First-principles data

1. cubic HgAg2Si in F-43m, cubic: PET-MAD-S 1.6 (machine-learned potential) volume 18.6 Å3/atom
2. orthorhombic Zn3SnO4 in Imm2, orthorhombic: WC theoretical band gap 1.55 eV
3. trigonal InAuNi in P3m1, trigonal: DFT (LDA) average DOS within approximately ±0.2 eV of the Fermi level 0.489 states/eV per atom
4. hexagonal Ga2SeS in P-6m2, hexagonal: PBE+D3(BJ) Voigt–Reuss–Hill shear modulus 20.40 GPa, polycrystalline Young's modulus (Hill) 50.93 GPa, elastic stiffness c11 100.8 GPa, elastic stiffness c12 27.61 GPa, elastic stiffness c13 11.92 GPa
5. trigonal Al2Co in P-3m1, trigonal: DFT-r2SCAN (remark: without LO-TO splitting) top zone-centre optical mode 358 cm⁻¹
6. monoclinic GaNbO4 (gallium niobate) in P2_1/c, monoclinic: SCAN theoretical minimum direct band gap 2.724 eV
7. filled skutterudite Ru4LaP12, -0.5% (001) biaxial strain: DFT-r2SCAN theoretical band gap 0.00 eV [experiment: unstrained Ru4LaP12 (filled skutterudite, Im-3): band gap = 0 eV (a metal, no gap)]
8. baddeleyite-type hafnium oxide: LDA (VWN) theoretical band gap 3.91 eV [experiment: band gap = 5.8 eV (monoclinic)]
9. tetragonal ZnMgO2 in P4/mmm, tetragonal, (001) in-plane biaxial strain of +3%, no out-of-plane cell relaxation: GW (G₀W₀@PBE) theoretical band gap 2.39 eV [experiment: ZnMgO2 (alloy, P63mc): band gap = 4.5 eV (film)]
10. orthorhombic Mo2W2ZrHf in Imm2, orthorhombic: DFT-PBEsol maximum distance from Zr to its first-shell neighbors 3.273 Å
11. La2Cl3Br3 in Pm: PW91 (remark: doubtful) hole effective mass mh* harmonically averaged over directions 0.926 m_0
12. C40 TaSi2 in P6222: DFT-PBEsol a-axis length 4.761 Å, c 6.550 Å, density 9.186 g/cm³, nearest-neighbor distance averaged over all atoms 2.564 Å, shortest interatomic distance involving Ta 2.597 Å [experiment: a = 4.77, c = 6.55 Å (C40), density = 9.14 g/cm³ (given as specific gravity)]
13. hexagonal Zn2CdTe3 in P6_3mc, hexagonal: DFT-PBEsol hole effective mass mh* harmonically averaged over directions 0.207 m_0
14. cubic WAgO3 in Pm-3m, cubic: DFT-r2SCAN ΔHf -1.59 eV atom⁻¹
15. Fe4SnSi3 in R3, +1% uniaxial strain along [0001]: DFT-PBE avg. transverse strain εT -0.264 %
16. orthorhombic VWSiN in Pmm2, orthorhombic: SevenNet-0 (machine-learned potential) (remark: without LO-TO splitting) top zone-centre optical mode 469 cm⁻¹
17. Mg3CdZn2Te6 in Pm: DFT-r2SCAN hole effective mass mh* harmonically averaged over directions 0.335 m_0
18. monoclinic Ti3SrBa2O9 in Pm, monoclinic: vdW-DF-cx conduction-band effective mass 0.66 m_0
19. orthorhombic Ta4Si3Ge in Pmmm, orthorhombic: DFT-PBEsol average DOS within approximately ±0.2 eV of the Fermi level 0.417 states/eV per atom
20. orthorhombic Ga10Mn2HfSr in Pmmm, orthorhombic: DFT (LDA) density 7.752 g/cm³, nearest-neighbor distance averaged over all atoms 2.541 Å, a-axis length 4.131 Å, b-axis length 6.713 Å, c 8.289 Å, average Mn-site bond length (8 nearest neighbors) 2.428 Å
21. MgPd2Sn2 in P4/nmm: WC (remark: doubtful) average DOS within approximately ±0.2 eV of the Fermi level 0.410 states/eV per atom
22. MgZnPI in P3m1: DFT-PBE (remark: doubtful) hole effective mass mh* harmonically averaged over directions 0.521 m_0
23. calcite (calcium carbonate), +0.8% (0001) biaxial strain: r2SCAN+D4 theoretical band gap 5.74 eV
24. InGaO3 in R-3: PET-MAD-S 1.6 (machine-learned potential) volume 11.1 Å3/atom [experiment: InGaO3 (P63/mmc): volume = 11.42 Å³/atom (diffraction)]
25. tetragonal LaNbO4 (lanthanum niobate) in P-4m2, tetragonal: DFT-PBEsol (remark: doubtful) conduction-band effective mass 0.65 m_0
26. rock-salt niobium carbide, -2.4% (001) biaxial strain: DFT-r2SCAN average DOS within approximately ±0.2 eV of the Fermi level 0.345 states/eV per atom, mean Fermi velocity ⟨vF⟩ 8.490 10⁵ m/s, strain energy Es 33.77 meV atom⁻¹, average in-plane stress (σxx + σyy)/2 (tensile > 0) -20.73 GPa
27. CuZnO2 in P-4m2: DFT (LDA) average DOS within approximately ±0.4 eV of the Fermi level 0.694 states/eV per atom, spin polarisation near the Fermi level -29.79 %, largest atomic spin magnetic moment 0.418 Bohr magnetons
28. tetragonal InS (indium monosulfide) in I4/mcm, tetragonal: DFT-PBE volume 26.4 Å3/atom [experiment: InS (Pnnm): volume = 23.29 Å³/atom (diffraction)]
29. WMoSe4, sheet: MACE-MPA-0 (machine-learned potential) (remark: without LO-TO splitting) top zone-centre optical mode 317 cm⁻¹
30. YTaCu2Si4 in P4mm, +0.8% biaxial strain in the (110) plane: DFT-PBEsol strain perpendicular to the (110) plane -0.440 %
31. monoclinic Mo3TaS5Se3 in Pm, monoclinic, uniaxial [001] strain of -0.75%: GFN1-xTB (tight binding) average DOS within approximately ±0.4 eV of the Fermi level 0.287 states/eV per atom, strain energy Es 0.311 meV atom⁻¹, uniaxial stress (tension positive) -0.709 GPa
32. LaRhGe3 in I4mm, +1.5% biaxial strain in the (110) plane: optB88-vdW volume 21.3 Å3/atom